Calculated properties

Crystal & Space group & Theory & Mean atomic volume [Å3/atom] & observed \\
\hline
rutile tin dioxide & P4₂/mnm & r2SCAN & 12.1 & volume = 11.92 Å³/atom (diffraction) \\